First-principles data

- NaGe3P3 (Pmc21, #26): r2SCAN, at 300 K with vibrations r2SCAN volume at 300 K including vibrational effects 23.12 Å³ per atom; vs experiment: volume = 22.51 Å³/atom (93 K, diffraction)